Calculated properties

We ran r2SCAN+rVV10 on Na8Lu4Bi4HTe16 [C2/m] (no spin) and found that its atomic volume is 30.3 Å3/atom.

We ran r2SCAN meta-GGA on Ca2BeZn3P4 [No. 164] and found that its atomic volume is 18.3 Å3/atom.

When Sr3P2H4 [No. 12] is calculated with r2SCAN+rVV10, the atomic volume is 19.4 Å3/atom.

We ran r2SCAN+rVV10 on Li2BiTaO6 [No. 17] and found that its atomic volume is 11.6 Å3/atom.

Experimentally, Tl2Ti4O9 (C2/m) has a volume of 13.78 Å³/atom (diffraction). When Tl2Ti4O9 [No. 165] is calculated with r2SCAN+rVV10, the atomic volume is 14.2 Å3/atom.

We ran r2SCAN+rVV10 on PaO(BO3) [No. 38] and found that its atomic volume is 15.1 Å3/atom.

We ran r2SCAN+rVV10 on Mg3N6Te2 [No. 148] and found that its atomic volume is 11.6 Å3/atom.

Experimentally, ZnTe (F-43m) has a volume of 28.08 Å³/atom (diffraction). We ran r2SCAN+rVV10 on sphalerite ZnTe and found that its atomic volume is 28.1 Å3/atom.

As measured, ScNiGa2 (Cmcm) has a volume of 15.59 Å³/atom (diffraction). We ran r2SCAN meta-GGA on ScNiGa2 [Cmcm] and found that its atomic volume is 15.3 Å3/atom.

We ran r2SCAN+rVV10 on CsAgZrTe2S [No. 62] and found that its atomic volume is 30.6 Å3/atom.

When Ba2Gd5Sb5Te2 [I4/mmm] is calculated with r2SCAN meta-GGA, the atomic volume is 34.3 Å3/atom.

In experiments on Li2ZrTeO6 (R3), the volume is 10.69 Å³/atom (diffraction). We ran r2SCAN meta-GGA on Li2ZrTeO6 [No. 146] and found that its atomic volume is 10.7 Å3/atom.

We ran r2SCAN+U on ScIrMo6O16 [No. 71] and found that its atomic volume is 11.4 Å3/atom.

When LuSc3O6 [No. 206] is calculated with HSE06 hybrid DFT, the atomic volume is 12.4 Å3/atom.

We ran r2SCAN+rVV10 on ordered Mg0.2Hg0.8Se0.2S0.8 [No. 4] and found that its atomic volume is 25.5 Å3/atom.

We ran r2SCAN+rVV10 on Nb3WS8 [No. 6] and found that its atomic volume is 19.5 Å3/atom.